Calculated properties

Compound & Space group & System & Method & Bulk modulus B [GPa] & lab value \\
\hline
As1 Mo1 Si1 & P4/nmm & - & PET-MAD-S 1.6 (machine-learned potential) & 161 & - \\
β′-CuZn & - & - & MACE-MPA-0 (machine-learned potential) & 112 & bulk modulus 116.2 GPa (from measured elastic constants) \\
fcc Ir & Fm-3m & - & DFT (PBEsol) & 389 & bulk modulus 355 GPa \\
Sc3GaN4 & Cm & - & DFT (PBEsol) & 157 & - \\
w-InN & - & under 5 GPa pressure & DFT (PBEsol) & 159 & InN (wurtzite, P63mc) at ambient pressure: bulk modulus 139 GPa (X-ray) \\
Ga1 H1 Sn1 Sr1 & P3m1 & - & DFT (PBEsol) & 44 & - \\
In2 P1 Sb1 & P-4m2 & - & DFT (PBEsol) & 52 & - \\
TiTaRu2 & P4/mmm & - & PET-OMat-S (machine-learned potential) & 225 & - \\
B4 ZnO & - & - & DFT (PBEsol) & 147 & bulk modulus 139.4 GPa (adiabatic) \\
monoclinic ZrO2 & P21/c & at 6 GPa & PET-OMAD-S (machine-learned potential) & 174 & ZrO2 (P21/c): bulk modulus 159 GPa (powder, 298 K, synchrotron X-ray diffraction under hydrostatic pressure) \\
Cd1 O4 Zn3 & Pm-3m & - & DFT-LDA & 195 & - \\
Al1 Co2 Mo1 & P4/mmm & - & DFT (PBEsol) & 236 & - \\